Calculated properties

Sr₂CuRuO₆ in Cm | DFT (r2SCAN) (remark: the magnetic order is undecided) | highest magnetic moment on any atom: 1.33 μ_B | μ_0M_s: 0.00 T
TaMn₆RuAs₂ in P4mm | DFT (r2SCAN) (remark: the magnetic order is undecided) | highest magnetic moment on any atom: 3.82 μ_B | μ_0M_s: 0.04 T | absolute DOS spin polarization at EF: 9 % | min(E_non-FM) − EFM: -195 meV per magnetic atom
CrPt₄Ga₂ in P2/m | DFT (r2SCAN) | highest magnetic moment on any atom: 3.25 μ_B | μ_0M_s: 0.00 T | absolute DOS spin polarization at EF: 0.00 % | min(E_non-FM) − EFM: -149 meV per magnetic atom
Fe₂RuRh in Fm3̄m | DFT (r2SCAN) | highest magnetic moment on any atom: 3.40 μ_B | μ_0M_s: 1.96 T | absolute DOS spin polarization at EF: 60 % | min(E_non-FM) − EFM: 27 meV per magnetic atom
La₂CuO₄ in Cmce | DFT (r2SCAN) | highest magnetic moment on any atom: 0.50 μ_B | μ_0M_s: 0.00 T | min(E_non-FM) − EFM: -99 meV per magnetic atom; vs experiment: ordered moment 0.48 μB (for Cu)
NbV₄O₄ in C2/m | DFT (r2SCAN) | highest magnetic moment on any atom: 1.69 μ_B | μ_0M_s: 0.00 T | absolute DOS spin polarization at EF: 0.00 %
Hf₄Co₇Sn₄ in P4̄3m | DFT (r2SCAN) | highest magnetic moment on any atom: 1.35 μ_B | μ_0M_s: 0.31 T | absolute DOS spin polarization at EF: 24 % | min(E_non-FM) − EFM: 16 meV per magnetic atom
WNi₃P₁₂ in R3̄ | DFT (r2SCAN) (remark: the magnetic order is undecided) | highest magnetic moment on any atom: 0.25 μ_B | μ_0M_s: 0.01 T | absolute DOS spin polarization at EF: 27 % | min(E_non-FM) − EFM: 3 meV per magnetic atom
CuIr₇O₁₇ in P1̄ | DFT (r2SCAN) | highest magnetic moment on any atom: 0.62 μ_B | μ_0M_s: 0.00 T | absolute DOS spin polarization at EF: 5 %
Sc₄Nb₄F₂₇ in I4/mmm | DFT (r2SCAN) (remark: the magnetic order is undecided) | highest magnetic moment on any atom: 0.64 μ_B | μ_0M_s: 0.00 T | absolute DOS spin polarization at EF: 0.00 %
Fe7Rh6 in R-3 | DFT (r2SCAN) (remark: the magnetic order is undecided) | highest magnetic moment on any atom: 3.43 μ_B | μ_0M_s: 1.97 T | absolute DOS spin polarization at EF: 79 %
Co₆Ni₅Te₂ in P4mm | DFT (r2SCAN) (remark: the magnetic order is undecided) | highest magnetic moment on any atom: 2.08 μ_B | μ_0M_s: 0.93 T | absolute DOS spin polarization at EF: 37 % | min(E_non-FM) − EFM: 1 meV per magnetic atom
Ca₂Cu₉Ti₈Ru₄O₃₆ in Immm | DFT (r2SCAN) (remark: the magnetic order is undecided) | highest magnetic moment on any atom: 1.15 μ_B | μ_0M_s: 0.14 T | absolute DOS spin polarization at EF: 100 %
Mg₈MnMo₁₅O₃₂ in P1̄ | r2SCAN+U | highest magnetic moment on any atom: 3.50 μ_B | μ_0M_s: 0.00 T | min(E_non-FM) − EFM: -198 meV per magnetic atom
ZnFe₂O₄ in Fd3̄m | DFT-PBEsol | highest magnetic moment on any atom: 0.89 μ_B | μ_0M_s: 0.36 T | absolute DOS spin polarization at EF: 100 % | min(E_non-FM) − EFM: 7 meV per magnetic atom; vs experiment: ordered moment 4 μB (for Fe, 4.2 K); ZnFe2O4 (spinel, Fd-3m): saturation magnetisation 0.088 T (film, nanostructure, sputtered, annealed 500 C in air, nanocrystalline, residual cation disorder, field in plane)
Pb₅Ru₈O₂₆ in R3̄m | DFT (r2SCAN) | highest magnetic moment on any atom: 1.07 μ_B | μ_0M_s: 0.00 T | absolute DOS spin polarization at EF: 0.00 %
CoPt in Cmcm | DFT (r2SCAN) | highest magnetic moment on any atom: 2.21 μ_B | μ_0M_s: 1.10 T | absolute DOS spin polarization at EF: 58 % | min(E_non-FM) − EFM: 54 meV per magnetic atom; vs experiment: CoPt (L1_0, P4/mmm): saturation magnetisation 1.01 T (298 K); CoPt (P4/mmm): ordered moment 1.7 μB (powder, for Co, neutron diffraction)
cubic SrVO₃ in Pm3̄m | DFT (r2SCAN) | highest magnetic moment on any atom: 0.82 μ_B | μ_0M_s: 0.21 T | absolute DOS spin polarization at EF: 99 % | min(E_non-FM) − EFM: 4.2 meV per magnetic atom
Fe3CoAs8 in P2/m | DFT (r2SCAN) | highest magnetic moment on any atom: 0.94 μ_B | μ_0M_s: 0.00 T | absolute DOS spin polarization at EF: 0.00 % | min(E_non-FM) − EFM: -22 meV per magnetic atom
LiCa₃GdPd₁₁O₁₆ in Cm | DFT (r2SCAN) (remark: the magnetic order is undecided) | highest magnetic moment on any atom: 6.88 μ_B | μ_0M_s: 0.21 T | min(E_non-FM) − EFM: -3 meV per magnetic atom
NiSnO₃ in R3̄ | hybrid DFT (HSE06) | highest magnetic moment on any atom: 1.72 μ_B | μ_0M_s: 0.00 T | min(E_non-FM) − EFM: -2 meV per magnetic atom
ScTe in P4₂/mcm | r2SCAN+rVV10 | highest magnetic moment on any atom: 0.25 μ_B | μ_0M_s: 0.00 T | absolute DOS spin polarization at EF: 0.00 % | min(E_non-FM) − EFM: -8 meV per magnetic atom
Co₅Zn₈ in I4̄3m | DFT (r2SCAN) | highest magnetic moment on any atom: 1.74 μ_B | μ_0M_s: 0.00 T | absolute DOS spin polarization at EF: 0.00 % | min(E_non-FM) − EFM: -29 meV per magnetic atom
monoclinic Sr₂MnMoO₆ | r2SCAN+U | highest magnetic moment on any atom: 4.16 μ_B | μ_0M_s: 0.00 T | min(E_non-FM) − EFM: -14 meV per magnetic atom; vs experiment: ordered moment 4.17 μB (for Mn, 1.8 K, neutron powder diffraction)